Simulation summary

1. Mn₂Au₂O₅ (P2/m, No. 10): r2SCAN+U crystallographic density Dx 8.97 g/cm3, formation energy ΔEcp relative to the most competing phases 37 meV per atom, N(EF) 0.21 per eV per atom
2. Ni₂ScNbO₆ (R3, No. 146): r2SCAN+U formation energy -2.51 eV per atom
3. BiGaO₃ (Pbcm, No. 57): r2SCAN+U+rVV10 formation energy -1.73 eV per atom
4. Au₂RuMoO₆ (P2₁/m, No. 11): r2SCAN formation energy -1.09 eV per atom
5. TiW₇ (P4/mmm, No. 123): the RPA on formation and cohesion (on r2SCAN's orbitals) E_coh (RPA) 7.99 eV per atom
6. Sr2ZnSiS5 (Pbca): r2SCAN+rVV10 crystallographic density Dx 3.48 g/cm3, formation energy ΔEcp relative to the most competing phases 29 meV per atom, E_coh per atom 4.48 eV per atom
7. YScO3 (Ibca): r2SCAN crystallographic density Dx 4.51 g/cm3, formation energy ΔEcp relative to the most competing phases 38 meV per atom, E_coh per atom 7.16 eV per atom [expt.: YScO3 (perovskite, Pnma): density 4.931 g/cm³ (from unit-cell volume)]
8. InTi₃N₅ (P2/m, No. 10): r2SCAN atomic volume 14.3 Å^3/atom
9. LaMnRhO4 (P3): r2SCAN+U (remark: the magnetic order is undecided) net spin moment 0.08 μ_B/atom
10. Cr₅CoGa₃ (I4mm, No. 107), bands: pbesol: PBEsol+Gutzwiller mass enhancement in the Gutzwiller approximation 1.19, Sommerfeld coefficient γ per formula unit in the Gutzwiller approximation 33.1 mJ/(mol K²), single-axis root-mean-square local moment of the most magnetic atom in the Gutzwiller approximation 1.96 μB
11. ScTaO₃(SO₄) (C2/c, No. 15): r2SCAN+rVV10 computed bandgap 4.30 eV
12. Sr₃CaMn₂W₂O₁₂ (P1, No. 1): r2SCAN+U atomic volume 12.8 Å^3/atom
13. Na2Hf4V3N9 (C2/m), double counting: fixed, bands: pbesol, kelvin: 600: PBEsol+DMFT at 600 K with a fixed double counting, paramagnetic computed paramagnetic-phase band gap from dynamical mean-field theory 0.0 eV, DMFT mass enhancement 2.32, γ_DMFT per f.u. 31.5 mJ/(mol K²), maximum single-axis long-lived local moment of the paramagnetic phase from DMFT 1.07 μB, maximum instantaneous local moment along a single axis (DMFT) 1.97 μB
14. Sr₇Sc₆ZrO₁₈ (R3̄, No. 148): r2SCAN net spin moment 0.00 μ_B/atom
15. Bi₄Se₅ (P4/mmm, No. 123): r2SCAN+rVV10 net spin moment 0.00 μ_B/atom
16. Nb₄P₃N (P6₃/mmc, No. 194): r2SCAN+rVV10 formation energy -1.11 eV per atom
17. LaRuSiO₅ (C2/c, No. 15): r2SCAN+rVV10 site magnetic moment (max.) 0.43 μB, saturation magnetisation μ_0M_s 0.00 T, E(lowest non-FM order) − E(FM) -61 meV per magnetic atom
18. AgMg3Fe2O4(BO3)2 (Pbam): r2SCAN+U atomic volume 9.9 Å^3/atom
19. CaB2O4 (P63), (0001) surface: r2SCAN E_surf 1.16 J/m²
20. spinel LiV₂O₄: r2SCAN site magnetic moment (max.) 1.17 μB, saturation magnetisation μ_0M_s 0.51 T, absolute value of the spin polarization at EF 99 %, E(lowest non-FM order) − E(FM) 8 meV per magnetic atom
21. rutile GeO2 (P42/mnm), (100) surface: r2SCAN E_surf 1.19 J/m²
22. Be₄SiN₄ (P2/m, No. 10): r2SCAN crystallographic density Dx 3.10 g/cm3, formation energy ΔEcp relative to the most competing phases 310 meV per atom, E_coh per atom 5.32 eV per atom
23. MgAlPO (Pna2₁, No. 33): r2SCAN+rVV10 crystallographic density Dx 2.60 g/cm3, formation energy ΔEcp relative to the most competing phases 109 meV per atom, E_coh per atom 4.76 eV per atom
24. Cu₃GaO₆ (Ibca, No. 73): r2SCAN+U net spin moment 0.00 μ_B/atom
25. La₄Tc₃O₁₀(OH)₄ (C2, No. 5): r2SCAN+rVV10 site magnetic moment (max.) 1.71 μB, saturation magnetisation μ_0M_s 0.00 T, E(lowest non-FM order) − E(FM) -39 meV per magnetic atom
26. GaNbMoO₇ (P3̄, No. 147): r2SCAN+rVV10 computed direct band gap 3.55 eV
27. calcium ferrite-type CaAl₂O₄ (Pnma, No. 62): r2SCAN incompressibility 205 GPa
28. FePd2Ag (P4/mmm): r2SCAN net spin moment 0.00 μ_B/atom
29. disilver tungstate (Pnnm, No. 58): HSE06 computed direct band gap 3.33 eV, computed band gap with SOC 3.32 eV, crystallographic density Dx 7.68 g/cm3, formation energy ΔEcp relative to the most competing phases -3 meV per atom [expt.: Ag2WO4 (Fd-3m): band gap 3.21 eV (powder, diffuse reflectance); Ag2WO4 (high-temperature, Pnn2): density 7.88 g/cm³; Ag2WO4 (β): optical gap 2.93 eV (powder, UV-vis diffuse reflectance)]
30. dititanium trioxide (Pbcn, No. 60): r2SCAN+U crystallographic density Dx 4.57 g/cm3 [expt.: Ti2O3 (R-3c): density 4.53 g/cm³ (298 K)]
31. Cu2ZnGeS4 (Pc), (010) surface: r2SCAN E_vac − E_VBM 5.18 eV
32. CuMgV2O6 (P2/c): r2SCAN+U (remark: the magnetic order is undecided) site magnetic moment (max.) 1.08 μB, saturation magnetisation μ_0M_s 0.11 T, E(lowest non-FM order) − E(FM) 0.0 meV per magnetic atom